PdNi (R-3m) was studied in SevenNet-0 (machine-learned potential), where its volume equals 13 A^3/atom.

Experiment gives Ag (Fm-3m) a Debye temperature of 226 K. elemental silver was studied in PBEsol, where its ΘD (elastic) equals 239.2 K.

Within r2SCAN+D3(BJ)-ATM, Ba2BiTaO6 (R-3) is found to have a volume of 16 A^3/atom.

A sheet of BiSbSeTe2 was studied in PBE, where its lattice parameter a equals 4.275 Å, its length of lattice vector b equals 7.425 Å, its mean NN distance equals 2.976 Å and its vertical distance between the top and bottom atoms equals 7.434 Å.

Within LDA, MgZnSe2 (P3m1) is found to have a volume of 24 A^3/atom.

hafnium zirconate (P2_1/m) was studied in LDA, where its me* equals 0.80 m0.

Experimentally, PbS (Fm-3m) has a bulk modulus of 52.9 GPa. Within LDA, galena (lead sulphide) (initial structure: rock salt) is found to have a bulk modulus K of 65 GPa.

Within PBEsol, Fe2CoNi (P4/mmm) (+1% biaxial (100) strain at constant perpendicular cell length) is found to have a density of states N(E) averaged over approximately EF ± 0.2 eV of 1.201 states/eV per atom, an average electron speed at the Fermi level of 2.310 10⁵ m/s, a degree of spin polarisation around EF of -75.82 %, a highest spin moment of any atom of 2.692 Bohr magnetons, an E_strain of 2.628 meV atom⁻¹ and a direction-averaged in-plane stress σip (positive for tension) of 3.948 GPa.